Q: What does PET-OMAD-S (machine-learned potential) give for tetragonal HfBa2O4 [No. 139]?
A: The C44 is 44.77 GPa, the Hill-averaged Poisson ratio is 0.276, the v_L (polycrystal) is 5.087 km/s, the speed of sound (shear waves, polycrystal) is 2.829 km/s and the θ_D from the mean sound velocity is 369.1 K.

Q: What does PET-OMat-S (machine-learned potential) give for tetragonal NbRuN [No. 129] (remark: without LO-TO splitting)?
A: The top zone-centre optical mode is 510 cm^-1.

Measurements on unstrained NbN (δ', anti-NiAs type, P63/mmc) find a = 2.967, c = 5.547 Å. Measurements on unstrained NbN (δ, cubic, B1 (rock-salt), Fm-3m) find a density of 8.47 g/cm³ (calculated from X-ray lattice constants).
Q: What does DFT (PBEsol) give for anti-NiAs-type niobium(III) nitride (under biaxial strain of -1% in the (0001) plane)?
A: The cell length a is 2.929 Å, the length of lattice vector c is 5.537 Å, the mass density is 8.630 g/cm³, the average distance from each atom to its closest neighbor is 2.186 Å, the minimum distance from Nb to its nearest neighbors is 2.186 Å and the longest Nb–X distance (X = first-shell neighbor) is 2.186 Å.

Task: estimate the SevenNet-l3i5 (machine-learned potential) result for trigonal ZrHf2C2N [No. 164].
Answer: Voigt–Reuss–Hill shear modulus 139.5 GPa, Hill Young's modulus E_H 349.2 GPa, C11 422.6 GPa, C12 147.5 GPa, C13 142.4 GPa and C33 404.3 GPa

Experiment gives unstrained Mg2Si (Fm-3m) a smallest direct gap of 2.17 eV (roughly, at 77 K, by reflectivity).
Q: What does hybrid DFT (HSE06) give for Mg2Si [Fm-3m] (+1% biaxial strain in the (110) plane)?
A: The calculated E_g^dir is 2.411 eV.

When CuI (F-43m) is measured, the electron mass is 0.3 m_e (from emission band temperature shift, exciton-electron collision emission).
Q: What does DFT (PBE) give for beta-cuprous iodide [No. 186]?
A: The electron effective mass is 0.15 m₀.

Q: What does DFT (PBE) give for trigonal GaInN2 [No. 156]?
A: The lowest Γ-point phonon frequency excluding acoustic modes (imaginary reported as negative) is 105.5 cm^-1.

Task: estimate the DFT (r2SCAN) result for L12 trinickel silicide (at 6 GPa).
Answer: atomic volume 10.2 A^3/atom

Q: What does DFT (r2SCAN) give for tetragonal Sc2SeN [No. 123] (remark: doubtful: it includes the strain energy of another functional's geometry)?
A: The enthalpy of mixing ΔH_mix from the Fm-3m end members ScSe and ScN is 537.4 meV per atom.

Task: estimate the optB88-vdW result for c-boron monoarsenide (under biaxial strain of +1.6% in the (111) plane).
Answer: m_h* (harmonic average over directions) 0.236 m₀, strain energy per atom 7.312 meV per atom and mean in-plane normal stress in the tension-positive convention 5.069 GPa

In the lab, Li2Se (Fm-3m) shows a volume of 18.05 Å³/atom (diffraction).
Task: estimate the DFT (PBE) result for antifluorite dilithium selenide.
Answer: atomic volume 18.2 A^3/atom

Q: What does optB86b-vdW give for tetragonal VTi2CN2 [No. 139]?
A: The electronic density of states near the Fermi level (within about 0.2 eV) is 0.415 states/eV per atom.

Q: What does DFT (PBEsol) give for tetragonal IrAl2Nb [No. 123]?
A: The electronic density of states near the Fermi level (within about 0.2 eV) is 0.565 states/eV per atom, the Fermi velocity averaged over the Fermi surface is 4.765 10⁵ m/s, the Voigt–Reuss–Hill shear modulus is 75.13 GPa, the Hill Young's modulus E_H is 199.4 GPa, the C11 is 291.2 GPa and the C12 is 161.8 GPa.

Q: What does DFT (r2SCAN) give for tetragonal AuHf2 [No. 139] (under biaxial strain of +0.8% in the (001) plane)?
A: The electronic density of states near the Fermi level (within about 0.2 eV) is 0.324 states/eV per atom, the Fermi velocity averaged over the Fermi surface is 5.231 10⁵ m/s, the isotropically averaged Drude plasma energy is 3.732 eV, the ω_p (basal plane) is 4.011 eV, the c-axis unscreened plasma energy is 3.098 eV and the bulk resistivity × MFP, directional mean is 22.43 10⁻¹⁶ Ω m².

In the lab, CaF2 (Fm-3m) shows a highest zone-centre phonon of 323 cm⁻¹ (fluorite, single crystal, 300 K, Raman spectroscopy).
Task: estimate the r²SCAN+rVV10 result for CaF2 [Fm-3m] (remark: without LO-TO splitting).
Answer: top zone-centre optical mode 341 cm^-1

Q: What does DFT (PBEsol) give for tetragonal SnIn [No. 123]?
A: The electronic density of states near the Fermi level (within about 0.4 eV) is 0.519 states/eV per atom and the highest zone-center phonon frequency of the computed cell is 104.4 cm^-1.

Measurements on Pt (Fm-3m) at ambient pressure find a volume of 15.09 Å³/atom (diffraction).
Q: What does GFN1-xTB (tight binding) give for platinum (at 1.5 GPa)?
A: The atomic volume is 17.2 A^3/atom.

In the lab, MgSiO3 (Pbca) shows a volume of 10.39 Å³/atom (diffraction).
Task: estimate the DFT (PBE) result for rhombohedral magnesium metasilicate [No. 167].
Answer: atomic volume 11.1 A^3/atom

As measured, MgCdAg2 (Fm-3m) has a volume of 18.29 Å³/atom (diffraction).
Q: What does DFT (PBE) give for MgCdAg2 [P4/mmm]?
A: The atomic volume is 19.0 A^3/atom.

Experimentally, TiB2 (P6/mmm) has a resistivity of 6.4 μΩ cm (single crystal, 298 K) and a resistivity of 6.5 μΩ cm (single crystal, along c, 293 K).
Q: What does DFT (PBEsol) give for AlB2-type TiB2 [P6/mmm] (remark: doubtful)?
A: The ab-plane electron-phonon resistivity at 300 K is 5.999 μΩ-cm and the c-axis electron-phonon resistivity at 300 K is 7.565 μΩ-cm.

In experiments on NbCu3Te4 (P-43m), a = 5.922 Å (powder, X-ray diffraction).
Task: estimate the DFT (PBEsol) result for sulvanite NbCu3Te4 [No. 215].
Answer: mass density 6.547 g/cm³, average distance from each atom to its closest neighbor 2.586 Å, cell length a 5.861 Å and mean bond length between the Nb site and its 10 nearest neighbours 2.818 Å

Task: estimate the DFT (PBEsol) result for tetragonal AlMgSi [No. 129] (at the lattice parameters of NaAlSi) (remark: doubtful).
Answer: resistivity ρ at 300 K 20.2 μΩ-cm

Q: What does DFT (PBEsol) give for cubic CoRuSi [No. 216]?
A: The θ_D from the mean sound velocity is 332.9 K.

Q: What does DFT (r2SCAN) give for CaGeN2 [R-3m]?
A: The calculated E_g^dir is 2.057 eV.

Task: estimate the MACE-MPA-0 (machine-learned potential) result for trigonal WSiC2 [No. 156].
Answer: lowest Γ-point phonon frequency excluding acoustic modes (imaginary reported as negative) 145.1 cm^-1

Task: estimate the DFT (PBEsol) result for trigonal AlCuPt [No. 156].
Answer: electronic density of states near the Fermi level (within about 0.2 eV) 0.450 states/eV per atom, Fermi velocity averaged over the Fermi surface 6.961 10⁵ m/s, Voigt–Reuss–Hill shear modulus 59.67 GPa, Hill Young's modulus E_H 160.3 GPa, C11 239.6 GPa and C12 128.0 GPa

Q: What does DFT (PBEsol) give for cubic Laves phase Zn2Zr (ε_[001] = -2%, uniaxial)?
A: The resistivity ρ at 300 K is 70.2 μΩ-cm.

When Ag2F (P-3m1) is measured, the resistivity is 90.9 μΩ cm (in the basal plane, 295 K, conductivity, along metallic layers).
Task: estimate the DFT (r2SCAN) result for silver subfluoride (Ag2F) [No. 164].
Answer: resistivity ρ at 300 K 15.2 μΩ-cm

Q: What does DFT (PBEsol) give for fluorite-type Ga2Pt (at the lattice parameters of AuGa2)?
A: The electronic density of states near the Fermi level (within about 0.2 eV) is 0.455 states/eV per atom, the Fermi velocity averaged over the Fermi surface is 9.049 10⁵ m/s, the Voigt–Reuss–Hill shear modulus is 23.66 GPa, the Hill Young's modulus E_H is 64.56 GPa, the C11 is 102.8 GPa and the C12 is 67.51 GPa.

Task: estimate the PET-MAD-S 1.6 (machine-learned potential) result for tetragonal GeSi3 [No. 115].
Answer: atomic volume 20.8 A^3/atom

Task: estimate the DFT (PBEsol) result for TaWRuC [P-6m2].
Answer: atomic volume 13.1 A^3/atom

Q: What does DFT (PBEsol) give for WCu2Pt [P4/mmm]?
A: The bulk elastic modulus is 227 GPa.